First-principles data

crystal	symmetry	functional	highest energy above the Pourbaix hull per Co atom at pH 14 for potentials from 0.6 to 1.5 V [eV]
layered LiCoO2	R-3m	derived from a Pourbaix diagram (r2SCAN+U, with tabulated energies of ions and oxides)	0.32